DFT results

formula & symmetry & system & expt. & method & remark & result \\
\hline
CsFeBr$_{4}$ & P4/mmm & - & - & r²SCAN & doubtful & orientationally averaged effective hole mass (harmonic average) 1.095 m_0 \\
alpha-molybdenum digermanide & - & biaxially strained by +1.5% in the (001) plane & unstrained MoGe2 (Pnma): volume = 15.65 Å³/atom (diffraction) & GGA-PBEsol & - & volume 16 Å³ per atom \\
K$_{2}$Co$_{3}$ZrF$_{12}$ & R-3m & - & - & PBE+U & - & volume 17 Å³ per atom \\
InGa$_{2}$BN$_{4}$ & Cm & pressure: 5 GPa & - & PBE+D3(BJ) & - & orientationally averaged effective hole mass (harmonic average) 0.454 m_0 \\
ordered WS$_{1.75}$Se$_{0.25}$ & Pm & biaxially strained by -2.4% in the (001) plane & - & HSE06@PBE & - & theoretical band-gap energy 1.4 eV \\
PdFe$_{2}$ & P6$_{3}$/mmc & - & - & SevenNet-l3i5 (machine-learned potential) & without LO-TO splitting & maximum zone-center phonon frequency (no LO-TO splitting) 261 cm^-1 \\
InGa4As5 & I-4m2 & - & - & GGA-PBEsol & - & a 4.060 Å; c-axis lattice parameter 28.79 Å; crystal density 5.375 g cm⁻³; average nearest-neighbor distance 2.475 Å; shortest In nearest-neighbour distance 2.600 Å; first-shell In bond distance (max.) 2.600 Å \\
1T-PtSe2 & P-3m1 & -2% biaxial strain in the (0001) plane & unstrained PtSe2 (P-3m1): volume = 20.18 Å³/atom (diffraction) & PBE+D3(BJ) & - & volume 20 Å³ per atom \\
ordered Cd$_{0.5}$Zn$_{0.5}$S$_{0.5}$Se$_{0.5}$ & P3m1 & - & - & GGA-PBEsol & - & a 4.016 Å; c-axis lattice parameter 20.19 Å; crystal density 5.101 g cm⁻³; average nearest-neighbor distance 2.449 Å \\
ordered MnPS$_{1.5}$Se$_{1.5}$ & Cm & - & - & rev-vdW-DF2 & - & average electron effective mass 1.60 m_0 \\
Cu$_{2}$NF & P-4m2 & - & - & PW91 & - & density of states N(E) averaged over approximately E$_{F}$ ± 0.2 eV 0.323 states/eV per atom; avg. Fermi velocity v$_{F}$ 3.529 10⁵ m/s \\
body-centered cubic molybdenum & - & - & volume = 15.59 Å³/atom (diffraction) & rev-vdW-DF2 & - & volume 16 Å³ per atom \\
CuPt-ordered In$_{0.5}$Ga$_{0.5}$Sb & - & biaxially strained by -1.2% in the (0001) plane & - & GGA-PBE & - & frequency of the lowest Γ-point optical mode (negative values denote imaginary frequencies) 34.63 cm^-1 \\
Mo$_{3}$CrS$_{4}$Se$_{4}$ & P3m1 & - & - & rVV10 & without LO-TO splitting & maximum zone-center phonon frequency (no LO-TO splitting) 435 cm^-1 \\
wurtzite Si$_{0.5}$Ge$_{0.5}$ & P6$_{3}$mc & biaxially strained by -1.6% in the (0001) plane & Si0.5Ge0.5 (alloy, amorphous): optical gap = 1.45 eV (film, hydrogenated a-Si,Ge:H, about 50 at.% Ge, glow discharge, Tauc plot) & GGA-PBEsol & - & theoretical band-gap energy 0.3 eV \\
Ta$_{2}$In$_{3}$ & P4/m & - & - & GGA-PBEsol & - & frequency of the lowest Γ-point optical mode (negative values denote imaginary frequencies) 76.63 cm^-1 \\
CaF2-type nickel disilicide & - & pressure: 16 GPa & - & PET-MAD-S 1.6 (machine-learned potential) & - & frequency of the lowest Γ-point optical mode (negative values denote imaginary frequencies) 377.1 cm^-1 \\
Pd3Fe & Pm-3m & on the lattice of Ni3Fe & unstrained Pd3Fe (ordered AuCu3 type, Pm-3m): ordered moment = 2.73 μB (for Fe) & GGA-PBEsol & - & second-order elastic constant C$_{12}$ 601.5 GPa; second-order elastic constant C$_{44}$ 302.1 GPa; largest atomic spin magnetic moment 2.755 μB; Voigt-Reuss-Hill Poisson ratio ν$_{VRH}$ 0.367; polycrystalline longitudinal sound velocity 7.961 km s⁻¹; transverse acoustic velocity v$_{T}$ in polycrystalline form 3.650 km s⁻¹ \\
NbReS$_{2}$Se$_{2}$ & P-6m2 & +1% [1-100] uniaxial strain & - & SCAN & - & theoretical band-gap energy 0.0 eV \\
fluorite-type cobalt disilicide & - & biaxially strained by -1.5% in the (001) plane & - & r²SCAN & - & density of states N(E) averaged over approximately E$_{F}$ ± 0.2 eV 0.321 states/eV per atom; avg. Fermi velocity v$_{F}$ 7.895 10⁵ m/s \\
γ-titanium monoaluminide & P4/mmm & - & formation enthalpy = -72.7 kJ/mol, or -0.377 eV per atom & GGA-PBE & - & E$_{f}$ -0.4 eV/atom \\
Hg2Ga2SSe3 & P3m1 & - & - & PBE+D3(BJ) & - & density of states N(E) averaged over approximately E$_{F}$ ± 0.2 eV 0.591 states/eV per atom \\
YGa$_{2}$N$_{3}$ & C2/c & - & - & r²SCAN & - & volume 11 Å³ per atom \\
Ni$_{6}$MoSi$_{6}$ & P6/mmm & (0001)-plane biaxial strain: +2.4%, cell clamped out of plane & - & MACE-MPA-0 (machine-learned potential) & - & strain energy 17.70 meV atom⁻¹; average in-plane normal stress (+ tensile, − compressive) 9.256 GPa \\